DFT (PBEsol) run on CdHg3Zn2Te6 [Pm, monoclinic], neutral vacancy on the Zn sublattice (V_{Zn}) (site 1 of 2), supercell size: 24 atoms, reference: pure elements finished: formation energy = 1.88 eV
hybrid DFT (HSE06) run on Y3RhNi [P2_1/m, monoclinic] (remark: doubtful: it includes the strain energy of another functional's geometry) finished: formation energy = -0.60 eV atom⁻¹
hybrid DFT (HSE06) run on NaBa3BiO6 [R-3c, rhombohedral], N incorporated on the O sublattice (N_{O}), substituted fraction x = 1/24 finished: theoretical maximum gap around the Fermi energy = 2.486 eV, theoretical HOMO-LUMO gap = 2.486 eV, total magnetic moment per cell = 1 μB, largest atomic spin magnetic moment = 0.782 μB
DFT (r2SCAN) run on CaPtZnAl2 [I4mm, tetragonal], (100) facet, 6.2 Å thick film finished: WF = 3.78 eV
hybrid DFT (HSE06) run on La2Pt3PdSn2 [P3m1, trigonal], (11-20) facet, 4.6 Å thick film finished: theoretical band-gap energy = 0.00 eV
rev-vdW-DF2 run on 1T-zirconium ditelluride, Pd incorporated on the Zr sublattice (Pd_{Zr}), substituted fraction x = 1/9 finished: ΔE_sub = 2.90 eV
HSE12s run on trirutile nickel tantalate, (100) facet, 4.7 Å thick film finished: theoretical band-gap energy = 4.70 eV
M06-SX run on Bi3O5 [P-1, triclinic], As incorporated on the Bi sublattice (As_{Bi}) (site 1 of 4), substituted fraction x = 1/12 finished: theoretical maximum gap around the Fermi energy = 2.870 eV, theoretical HOMO-LUMO gap = 2.870 eV
vdW-DF-cx run on NiPdSe2 [Pnnm, orthorhombic] (remark: doubtful: it includes the strain energy of another functional's geometry) finished: energy relative to the composition-weighted average of PdSe and NiSe in their P63/mmc forms = 33.43 meV per atom
DFT (PBEsol) run on orthorhombic LuGaO3, (100) facet, 5.5 Å thick film finished: valence band maximum below the vacuum level = 5.84 eV
hybrid DFT (HSE06) run on Cs4PdPtNi2H12 [C2/m] (remark: doubtful: it includes the strain energy of another functional's geometry) finished: energy relative to the composition-weighted average of Cs2PdNiH6 and Cs2PtNiH6 in their P-3m1 forms = 17.88 meV per atom
hybrid DFT (HSE06) run on MoP [I41md], (110) surface, 6.8 Å film finished: theoretical band-gap energy = 0.00 eV [measured: bulk MoP (P-6m2): band gap = 0 eV (a metal, no gap)]
DFT (PBEsol) run on Ni4CuSe8 [F-43m], (001) surface, 4.9 Å film finished: surface energy σ = 0.34 J/m^2
DFT (r2SCAN) run on Nb5MoSi2 [P-4m2, tetragonal] finished: theoretical band-gap energy = 0.00 eV
DFT (r2SCAN) run on BaPt4Si4 [I4/m, tetragonal], (100) facet, 8.4 Å thick film finished: WF = 4.16 eV
r2SCAN+SOC run on Ir5RhAl6 [Cmmm, orthorhombic], neutral Rh on the Ir site (Rh_{Ir}) (site 2 of 3), supercell size: 36 atoms finished: electronic density of states near the Fermi level (within about 0.4 eV) = 0.273 states/eV per atom
DFT (r2SCAN) run on Zr2MoGe2 [P4/mbm], Hf substituting for Zr, 1 in 12 finished: ΔE_sub = 0.21 eV
DFT (LDA) run on GaAl3As4 [R3m, rhombohedral], Pb incorporated on the Al sublattice (Pb_{Al}) (site 4 of 6), substituted fraction x = 1/18 (remark: doubtful) finished: total magnetic moment per cell = 0.248 μB, largest atomic spin magnetic moment = 0.052 μB
HISS run on orthorhombic silver gallium sulfide finished: theoretical band-gap energy = 2.91 eV [measured: AgGaS2 (Pna21): band gap = 2.81 eV (nanostructure, UV-vis absorption edge)]
HSE12 run on MnNiN2 [I-42d], Zn substituting for Ni, 1 in 8 finished: electronic density of states near the Fermi level (within about 0.4 eV) = 0.389 states/eV per atom
hybrid DFT (HSE06) run on Mg2SSe [I-42d, tetragonal], (110) facet, 12.3 Å thick film finished: theoretical band-gap energy = 3.91 eV
MVS run on Si4GeSn3 [P3m1, trigonal], neutral Ge on the Si site (Ge_{Si}) (site 2 of 4), supercell size: 32 atoms finished: electronic density of states near the Fermi level (within about 0.4 eV) = 0.037 states/eV per atom
DFT (PBEsol) run on Nb6Ni7, (10-11) slab, thickness ≈ 8 Å, Ta substituted for the outermost Nb finished: electronic density of states near the Fermi level (within about 0.2 eV) = 1.134 states/eV per atom
DFT (r2SCAN) run on Ca3Rh8In [R3m, rhombohedral] finished: a-axis length = 5.267 angstrom, c-axis lattice parameter = 25.81 angstrom
DFT (r2SCAN) run on TiWMoAl [F-43m, cubic], (110) facet, 4.4 Å thick film finished: surface energy σ = 2.29 J/m^2
r2SCAN+D3(BJ)-ATM run on MgY3Cu8 [Cm, monoclinic] finished: electronic density of states near the Fermi level (within about 0.4 eV) = 0.559 states/eV per atom
HISS run on CrNi2 [I4/mmm, tetragonal], (001) facet, 21.3 Å thick film finished: WF = 4.20 eV
DFT (PBEsol) run on NiAl5 [P4/mmm], (110) surface, 9.9 Å film finished: electronic density of states near the Fermi level (within about 0.2 eV) = 0.426 states/eV per atom
SCAN+rVV10 run on gamma-gallium selenide, vanadium incorporated on the Ga sublattice (site 2 of 2), doped with 7.14% vanadium finished: total magnetic moment per cell = 2 μB, largest atomic spin magnetic moment = 2.003 μB
DFT (r2SCAN) run on PdAg5 [Cmmm], (100) surface, 8.1 Å film finished: mean nearest-neighbour distance = 2.810 angstrom, slab thickness between the outermost nuclei = 6.139 angstrom, shortest interatomic distance = 2.772 angstrom
LAK run on Tl4C2Se5S [P1, triclinic] (remark: doubtful: it includes the strain energy of another functional's geometry) finished: formation energy = -0.08 eV atom⁻¹
DFT (LDA) run on TiMo2Ga2 [P4/mbm, tetragonal], (100) facet, 10.0 Å thick film (remark: doubtful: it includes the strain energy of another functional's geometry) finished: surface energy σ = 2.99 J/m^2